DFT results

Compound & Space group & Case & Theory & Remark & Result & measured \\
\hline
PaOBr$_{3}$ & #12 & - & r2SCAN+D3(BJ) & doubtful & harmonic mean of the directional hole effective masses 2.194 m0 & - \\
GaZn$_{2}$LaAs & #129 & - & PET-OMat-S (machine-learned potential) & without LO-TO splitting & top zone-centre optical mode 229 cm^-1 & - \\
CoPd & #156 & - & PBE & - & magnetization M 1.07 Bohr magnetons per atom & CoPd (alloy, Fm-3m): saturation moment per atom = 1.165 μB (magnetic induction) \\
CrTiN$_{2}$ & #164 & +0.5% (0001) biaxial strain & PBEsol & - & a-axis length 2.970 angstrom; lattice constant c 14.05 angstrom; crystallographic density D$_{x}$ 5.937 g/cc; average distance from each atom to its closest neighbor 2.063 angstrom; shortest Ti–neighbor distance in the first coordination shell 2.086 angstrom; distance from Ti to its farthest first-shell neighbor 2.107 angstrom & - \\
NbZrS$_{3}$Te & #156 & constrained to the ZrReS$_{3}$Te lattice & PBE+D3(BJ) & - & average distance from each atom to its closest neighbor 2.565 angstrom; ⟨d$_{NN}$⟩ (Nb site, 6-fold coordination) 2.486 angstrom & - \\
Hf$_{2}$ThO$_{6}$ & #12 & - & MACE-MPA-0 (machine-learned potential) & - & bulk modulus K 134 GPa & - \\
SnCuNi$_{2}$ & #216 & at a pressure of 4 GPa & PBEsol & - & density of electronic states g(E) within roughly 0.2 eV on either side of the Fermi level 0.546 states/eV per atom; average electron speed at the Fermi level 6.208 10⁵ m/s & - \\
ZnTe & F-43m & +1.6% biaxial strain in the (001) plane & r²SCAN & - & calculated band gap 1.63 eV & unstrained ZnTe (F-43m): band gap = 2.26 eV (bulk) \\
Pd2AuIn & Fm-3m & at 5 GPa & PBEsol & - & volume per atom 15.9 Å³/atom & - \\
gamma′-NiFe$_{3}$N & - & constrained to the Fe$_{3}$PdN lattice & MACE-MPA-0 (machine-learned potential) & - & bulk modulus K 154 GPa & - \\
Cr$_{6}$Ca$_{4}$O$_{13}$ & #217 & - & r²SCAN & - & largest single-site spin moment (m$_{max}$) 2.910 Bohr magnetons & - \\
Cs2SnI6 & Fm-3m & +1% uniaxial strain along [001] & HSE06 & - & calculated lowest direct band-gap energy E$_{dir}$ 0.705 eV & - \\
InGa$_{2}$B$_{3}$P$_{6}$ & #156 & - & vdW-DF-C09 & - & density of electronic states g(E) within roughly 0.4 eV on either side of the Fermi level 0.279 states/eV per atom & - \\
GaInP$_{2}$ & #156 & - & PBEsol+D3 & - & lowest zone-center optical phonon frequency (negative if imaginary) 55.84 cm^-1 & - \\
MoWSe$_{4}$ & #187 & - & HSEsol & - & calculated band gap 1.39 eV & Mo0.5W0.5Se2 (monolayer, P63/mmc): optical gap = 1.57 eV (monolayer, 300 K, photoluminescence) \\
Sn$_{2}$Si$_{3}$Ge$_{4}$C & #156 & at a pressure of 2 GPa & PBE & - & dilatation ΔV/V -2.913 % & - \\